Simulation summary

- C49 hafnium digermanide, -4.5% equibiaxial strain in (010): MACE-MPA-0 (machine-learned potential) lowest optical phonon frequency at Γ (imaginary shown as negative) 74.16 cm^-1
- beryllium acetylide [P42/mnm]: r2SCAN+rVV10 mass density 1.902 g/cm3, mean distance to the closest neighbouring atom 1.414 Å, cell length a 3.354 Å, c 5.129 Å, average nearest-neighbor distance at the 2-coordinate Be site 1.748 Å
- CuPt6Sb [Fm-3m]: PET-OMat-S (machine-learned potential) cell volume per atom 15.8 Å³/atom
- Ag2B2SeTe3 [C2]: r²SCAN calculated minimum direct band gap 1.363 eV
- Pt4Pd6LiAg [I4/mmm]: LDA calculated VBM–CBM gap 0.00 eV
- rock salt aluminum nitride, -2% equibiaxial strain in (110): PBEsol calculated minimum direct band gap 5.906 eV; vs measured: AlN (F-43m): smallest direct gap 5.93 eV (film, spectroscopic ellipsometry)
- CdPb2S3 [Immm]: GLLB-SC calculated VBM–CBM gap 1.25 eV
- RbScTe2 [P63/mmc], +1.6% biaxial (0001) strain at constant perpendicular cell length: r²SCAN strain energy 4.130 meV per atom, average of the two in-plane principal stresses (tension taken as positive) 1.167 GPa
- BCaCu3 [P4mm], lattice parameters set to CaPd3B values: HSE06 average DOS within approximately ±0.2 eV of the Fermi level 0.262 states/eV per atom
- Ag2CuSn [Amm2]: PBEsol mass density 9.420 g/cm3, mean distance to the closest neighbouring atom 2.711 Å, cell length a 4.402 Å, length of lattice vector b 2.906 Å, c 10.97 Å, average nearest-neighbor distance at the 7-coordinate Cu site 2.824 Å
- Br2Cl2KNa2Tl [P2/m]: HSE03 vt (polycrystal) 1.612 km/s, Debye characteristic temperature from elastic data 172.2 K
- Mn3Pb [P4mm]: MACE-MPA-0 (machine-learned potential) (remark: doubtful) cell volume per atom 16.2 Å³/atom